When Cs2SnCl3Br (I4mm) is calculated with r2SCAN, the cell volume per atom is 39.1 Å^3/atom.

We ran PET-MAD-S 1.6 (machine-learned potential) on LaAuAl (No. 44) and found that its cell volume per atom is 24.0 Å^3/atom.

When AlCoNiCu (No. 47) is calculated with HSE06 (remark: doubtful), the cell volume per atom is 12.0 Å^3/atom.

We ran PBEsol on PtAg₈ (No. 139) and found that its cell volume per atom is 16.4 Å^3/atom.

We ran PBEsol+D3(BJ) on CsHg2TlTe2Se2 (C2) and found that its cell volume per atom is 33.3 Å^3/atom.

We ran r2SCAN on Mg₄Au₃In (No. 166) and found that its cell volume per atom is 18.5 Å^3/atom.

We ran r2SCAN on InGa₄ScN₆ (No. 25) and found that its cell volume per atom is 12.6 Å^3/atom.

We ran PBEsol on NbCrMo₄ (No. 10) and found that its cell volume per atom is 15.0 Å^3/atom.

When Au₄Ag₄GaSn (No. 5) is calculated with PBEsol, the cell volume per atom is 17.3 Å^3/atom.

When Ba₃Os₂RuRh₃P₆ (No. 22) is calculated with PET-MAD-S 1.6 (machine-learned potential), the cell volume per atom is 20.1 Å^3/atom.

When Ba₂HgIn (No. 71) is calculated with r2SCAN, the cell volume per atom is 37.6 Å^3/atom.

We ran PBEsol on MgCu4P2 (P42/mnm) and found that its cell volume per atom is 13.3 Å^3/atom.

We ran PBEsol on VPd₅Cu₄ (No. 123) and found that its cell volume per atom is 13.2 Å^3/atom.

When Pt₃Ni₄ (No. 160) is calculated with MEAM (force field), the cell volume per atom is 13.0 Å^3/atom.

We ran PBEsol on beta-Zn2V2O7 (C2/m) and found that its cell volume per atom is 12.0 Å^3/atom. As measured, Zn2V2O7 (C2/m) has a volume of 12.71 Å³/atom (diffraction).

When Cs₂PtF₄Br₂ (No. 139) is calculated with PET-MAD-S 1.6+D3(BJ) (machine-learned potential), the cell volume per atom is 23.6 Å^3/atom.

When NbRu2Li (Fm-3m) is calculated with optPBE-vdW, the cell volume per atom is 14.3 Å^3/atom.

When Sr₃InAlSi₂ (No. 44) is calculated with PBEsol, the cell volume per atom is 28.0 Å^3/atom.

When AlGa₃O₄ (No. 5) is calculated with r2SCAN, the cell volume per atom is 13.3 Å^3/atom.

We ran PBEsol on La₂CdZnSbPO₂ (No. 24) and found that its cell volume per atom is 20.0 Å^3/atom.

We ran HSE06 on Cu2HgSnSeS3 (Cm) and found that its cell volume per atom is 22.4 Å^3/atom.

When Ti₄CoAg (No. 123) is calculated with r2SCAN, the cell volume per atom is 15.8 Å^3/atom.

We ran r2SCAN on CaCu4SbAs (Cmmm) and found that its cell volume per atom is 16.8 Å^3/atom.

When WPt₃Cu₂ (No. 123) is calculated with optPBE-vdW, the cell volume per atom is 14.7 Å^3/atom.